Simulation summary

Within CHGNet 0.3.0 (machine-learned potential), TiMnFePt (Pmmm) (+2.4% uniaxial strain along [001]) is found to have an energy relative to the unstrained structure of 2.024 meV/atom and a uniaxial stress σ (positive in tension) of 1.750 GPa. Y2GeCl2 (R-3m) was studied in vdW-DF-C09, where its enthalpy of formation equals -1.9 eV/atom. Within LAK, C13H11Br2N2Sb (Cm) is found to have a computed minimum direct energy gap of 2.312 eV. iridium(VI) oxide (R-3c) (biaxially strained by +2% in the (11-20) plane) was studied in LDA, where its mean density of states in a window of roughly ±0.2 eV centred on E_F equals 0.523 states/eV per atom. Within PBEsol, RuNiPtGa (F-43m) is found to have a cell volume per atom of 13 Å^3/atom. Within LDA, zirconium tritelluride (P4/mmm) is found to have a cell volume per atom of 27 Å^3/atom. Experiment gives ZrTe3 (P21/m) a volume of 28.95 Å³/atom (293 K, diffraction). Within revTPSS, Ba2ZrGeO6 (P4/mmm) is found to have a median photon energy hν for optical transitions of 8.737 eV. Within r2SCAN, AlB2-type TaB2 (P6/mmm) (+1.5% biaxial strain in the (10-10) plane) is found to have a mean density of states in a window of roughly ±0.2 eV centred on E_F of 0.340 states/eV per atom, a mean carrier speed at the Fermi energy of 8.783 10⁵ m/s, an energy relative to the unstrained structure of 7.924 meV/atom and an average in-plane stress (tensile positive) of 9.068 GPa. Within LDA, TiNbMo2O6 (R3) is found to have a magnetization M of 0.1 μB per atom. Within PBEsol+DMFT, Cr2Ru3Rh3Cd4 (Pmmm) is found to have a computed band gap of 0.0 eV. Within vdW-DF3-opt2, Ca2PbBr6 (P-31m) is found to have a cell volume per atom of 33 Å^3/atom. Within OFR2, MgHg2Te3 (Cmc2_1) (remark: doubtful: it includes the strain energy of another functional's geometry) is found to have an enthalpy of formation of -0.4 eV/atom. Mn2NbVO8 (P2/m) was studied in MACE-MPA-0 (machine-learned potential), where its cell volume per atom equals 11 Å^3/atom. Within HSE06+D3(BJ), GeHBr3 (P6_3) is found to have a computed minimum direct energy gap of 4.795 eV and a harmonic average of the effective mass of holes over crystal directions of 2.123 mₑ. Within MS2, Ga2AlAs3 (C222) is found to have a computed minimum direct energy gap of 1.403 eV. Li3Ge (Fm-3m) was studied in GAM, where its mean density of states in a window of roughly ±0.2 eV centred on E_F equals 0.319 states/eV per atom and its mean carrier speed at the Fermi energy equals 8.150 10⁵ m/s. Within r2SCAN, Mo2Si (P-31m) (+1.5% equibiaxial strain in (0001), other strain components zero) is found to have a computed band gap of 0.0 eV. A sheet of GeBiSbTe4 (+2.4% biaxial strain in its plane) was studied in GW (G₀W₀@PBE), where its computed band gap equals 0.5 eV. Within r2SCAN, Fe2PtPd3Ni2 (Pmmm) is found to have a magnetization M of 1.2 μB per atom. In2Li2SrP2 (R-3m) (lattice fixed to that of Na2Li2SrP2) was studied in HSE06, where its mean density of states in a window of roughly ±0.2 eV centred on E_F equals 0.257 states/eV per atom. Within r2SCAN, MnPd4CuGa2 (P4/mmm) (at 3 GPa) is found to have a mean density of states in a window of roughly ±0.4 eV centred on E_F of 0.349 states/eV per atom and a highest spin moment of any atom of 3.929 Bohr magnetons. Within vdW-DF3-opt1, Mo2WSi3C6 (P3m1) is found to have an enthalpy of formation of 0.1 eV/atom. Within PBEsol, Zr2Rh2GaAl (P-6m2) is found to have a min. optical phonon freq. at Γ (imag. as negative) of 88.65 cm⁻¹. Within DD-r²SCANH, Mg2Al2Se3Te2 (P-3m1) is found to have a computed band gap of 3.1 eV. Within rVV10, methyl cyanide (P2_1/c) (at 3 GPa) is found to have a min. optical phonon freq. at Γ (imag. as negative) of 94.02 cm⁻¹. IrNi3Ag6Al2 (P3m1) was studied in AM05 (remark: doubtful: it includes the strain energy of another functional's geometry), where its enthalpy of formation equals 0.1 eV/atom. Within MS-PBEl, YWN3 (C2/m) is found to have a computed band gap of 0.7 eV. Within r2SCAN, In2Ga5PAs6 (R3m) is found to have an enthalpy of formation of -0.4 eV/atom. RuAgF6 (R-3) (+2.4% [0001] uniaxial strain) was studied in r2SCAN (remark: doubtful), where its harmonic average of the effective mass of holes over crystal directions equals 1.455 mₑ. TiVSn2S8 (P-3m1) was studied in LDA, where its magnetization M equals 0.1 μB per atom. LiP3O8 (C2/m) was studied in DD-r²SCANH, where its computed band gap equals 9.2 eV. Within BEEF-vdW, Y2ZnN (Cmcm) (lattice fixed to that of In2ZnN) is found to have a mean density of states in a window of roughly ±0.2 eV centred on E_F of 0.476 states/eV per atom.